Compound	Space group	System	observed	Theory	Cell volume per atom [Å³/atom]
trigonal InGa5As6	P3m1	-	-	MACE-MPA-0+D3(BJ) (machine-learned potential)	23.8
antiperovskite Sr3PbO	-	-	volume 27.32 Å³/atom (diffraction)	TM	27.4
rhombohedral TaWMoAs3	R3	-	-	r²SCAN+D3(BJ)-ATM	16.4
trigonal LiCdBiF6	P3	-	-	PBEsol	11.9
trigonal In4P3As	P3m1	-	-	PBEsol	26.0
hexagonal Sc4SnC2Se	P-6m2	-	-	r²SCAN+SOC	17.4
monoclinic SnGe4O9	C2	-	-	r2SCAN	12.8
rhombohedral CdCN2	R-3m	biaxially strained by -0.8% in the (11-20) plane	unstrained CdCN2 (R-3m): volume 13.10 Å³/atom (diffraction)	HSE06	13.3
hexagonal NaAgLiSb	P6_3mc	-	-	AM05	21.6
tetragonal Ti2WIn	P4/mmm	under uniaxial strain of +2% in the [110] direction	-	HSE03+SOC	17.5
rhombohedral Cd2Zn3S4Te	R3m	-	-	r2SCAN	23.4
trigonal Hg3Zn5S5Se3	P3m1	biaxially strained by -1.2% in the (0001) plane	-	PBEsol	22.2
Y4BiAsO4	Cmmm	-	-	LDA	18.2
rhombohedral Ba2AuAs	R-3m	-	-	PBEsol	35.8
cubic YPt2In	Fm-3m	-	-	r2SCAN	19.4
tetragonal CsAcF4	P4/mmm	under uniaxial strain of +3% in the [001] direction	-	PBEsol+SOC	20.9
cubic ScTiRe4	F-43m	-	-	PBEsol	16.4
tetragonal AlScIn2N4	I4/mmm	P = 8 GPa	-	PET-OMAD-S (machine-learned potential)	10.9
orthorhombic K4SiGeAs4	I222	-	-	PBEsol	29.6
AlBP2	R3m	at 3 GPa	-	optB88-vdW	16.1
tetragonal MgCu4P2	P4_2/mnm	biaxially strained by -2.4% in the (001) plane	-	HSE06	13.5
cubic SnO2	Pa-3	-	SnO2 (P42/mnm): volume 11.91 Å³/atom (diffraction)	LDA	10.8
trigonal Pd2Cd3	P-3m1	-	-	r2SCAN	19.6
BaSiF6	Fm-3m	-	BaSiF6 (R-3m): volume 13.08 Å³/atom (diffraction)	r2SCAN	19.6